First-principles data

Al3BN2As2 [Pmm2] by GGA-PBE → wavenumber of the lowest-lying optical phonon at the Brillouin zone centre (negative if imaginary) -595.9 cm^-1
Ga4As3P [Cm], -2% biaxial strain in the (001) plane by PBE+D3+SOC → calculated min. direct gap 0.733 eV; vs measured: Ga4As3P (alloy, F-43m): band gap 1.72 eV (film, photoluminescence)
LuN [Fm-3m] by r²SCAN (remark: without LO-TO splitting) → maximum zone-center phonon frequency (no LO-TO splitting) 253 cm^-1; vs measured: LuN (Fm-3m): highest zone-centre phonon 273 cm⁻¹ (film, far-infrared FTIR)
YNi5 [P6/mmm] by GGA-PBEsol → cell volume per atom 13.0 Å³ per atom; vs measured: volume 13.65 Å³/atom (diffraction)